Calculations on triclinic barium divanadate (Ba2V2O7) in P-1 with HSE06 hybrid DFT yield a calculated band gap of 5.2 eV. Experimentally, Ba2V2O7 (P-1) has a band gap of 3.09 eV (powder, UV-visible absorption edge).

With HSE06 hybrid DFT, we obtain for triclinic Pb3Mg4TiO12 in P1 a calculated band gap of 2.8 eV.